cesium yttrium iron arsenide (CsYFe$_{4}$As$_{4}$) in P4/mmm was studied in r²SCAN, where its volume equals 20.6 Å³/atom.
Within r2SCAN, for the best-conducting or the mean polarisation, lithium hafnium nitride (LiHf$_{3}$N$_{4}$) in Pm-3m is found to have a photon energy at which transitions between bands give an ε2 of 1 for the best-conducting or the mean polarisation of 2.62 eV and an energy of the lowest plasmon for the best-conducting or the mean polarisation of 1.87 eV.
delafossite CuRhO2 in R-3m was studied in HSE06, where its calculated least direct gap equals 3.01 eV and its calculated band gap with spin-orbit coupling equals 2.27 eV. Measurements on it find a band gap of 1.9 eV (3-layer polytype, powder, absorption edge in diffuse reflectance).
intermetallic Ca$_{7}$LaPt$_{2}$ in C2 was studied in r²SCAN, where its density equals 3.62 g/cm³, its energy above competing phases equals 33 meV/atom, its cohesive energy equals 3.49 eV/atom and its states at Fermi level equals 0.68 per eV per atom.
BeSiS3 in P-42m was studied in r²SCAN, where its lattice thermal conductivity in its best direction at 300 K by the Boltzmann equation in r2SCAN equals 13.15 W/(m K).
a (100)-oriented pyrite-type PdF$_{2}$ surface was studied in r²SCAN, where its surface energy equals 0.87 J/m2.
Within r²SCAN, the (100) surface of SrRhSi3 in I4mm is found to have a work function of 3.68 eV.
Within r²SCAN, hafnium titanium nitride (Hf$_{2}$TiN) in Immm is found to have a density of 10.72 g/cm³, an energy above competing phases of 60 meV/atom, a cohesive energy of 6.57 eV/atom and a states at Fermi level of 0.45 per eV per atom.
NbAs2 in C2/m was studied in r2SCAN, with independent particles, where its film's extinction coefficient k at 365 nm equals 2.68 and its film's refractive index n at 365 nm equals 3.88.
Within HSE06, GaGe$_{2}$SbTe$_{6}$ in P-31c is found to have a calculated least direct gap of 1.17 eV.
lithium calcium oxide (LiCa$_{3}$O) in Pm-3m was studied in r²SCAN, where its volume equals 24.2 Å³/atom.
Within r²SCAN, thallium lanthanum iodide (TlLa$_{2}$I$_{2}$) in R-3m is found to have a net moment of 0.00 μB/atom.